Simulation summary

KPb3 in Pm-3m, cubic was studied in r2SCAN meta-GGA, where its cell volume per atom equals 31.9 Å3/atom.

Within r²SCAN+rVV10, Th(SeO3)2 in C2/c, monoclinic is found to have a calculated density of 5.63 g/cc and an energy of cohesion of 5.19 eV atom⁻¹.

Within r2SCAN meta-GGA, Tl5BiO4 in P-1, triclinic (nonmagnetic calculation) is found to have a formation enthalpy of -0.79 eV atom⁻¹.

BiAu3S3 in P-3m1 was studied in r²SCAN+D4, where its calculated density equals 7.94 g/cc and its decomposition energy ΔE_d (compound minus competing phases) equals 141 meV/atom.

Within r²SCAN+rVV10, B6As3S in P-3m1, trigonal is found to have a compression modulus of 49 GPa.

Sc16Ge7Si6 in P2/m, monoclinic was studied in r2SCAN meta-GGA (remark: the magnetic order is undecided), where its net magnetization equals 0.14 μB per atom.

Ra2LaTaO6 in C2/m, monoclinic was studied in HSE06 hybrid DFT, where its calculated bandgap energy equals 5.01 eV.

When LiFePO4 (Pnma) is measured, the saturation moment per atom is 0.6286 μB (orthorhombic olivine, single crystal, in a saturating field, 5 K, pulsed-field magnetization). LiFePO4 in Pnma, orthorhombic was studied in r²SCAN+U, where its net magnetization equals 0.00 μB per atom.

Na5LiO2Te in P4/mmm was studied in DFT (PBE), where its calculated density equals 2.32 g/cc, its decomposition energy ΔE_d (compound minus competing phases) equals 142 meV/atom and its energy of cohesion equals 2.82 eV atom⁻¹.

Within r²SCAN+rVV10, ReO3-type AlF3 is found to have a net magnetization of 0.00 μB per atom.

Li4MnO3 in Imm2, orthorhombic was studied in r2SCAN meta-GGA, where its formation enthalpy equals -1.83 eV atom⁻¹.

HfFeRu4Ge2 in I41/amd, tetragonal was studied in DFT (PBE), where its net magnetization equals 0.50 μB per atom.

TiBe2 in P6/mmm was studied in r2SCAN meta-GGA, where its compression modulus equals 130 GPa.

Within r2SCAN meta-GGA, KSrTiNbO6 in Pmn21, orthorhombic is found to have a net magnetization of 0.00 μB per atom.

Within DFT (PBE), ScTa2B6 in P6/mmm, hexagonal is found to have a cell volume per atom of 9.4 Å3/atom.

YPtSb in P63mc, hexagonal was studied in r2SCAN meta-GGA, where its net magnetization equals 0.00 μB per atom.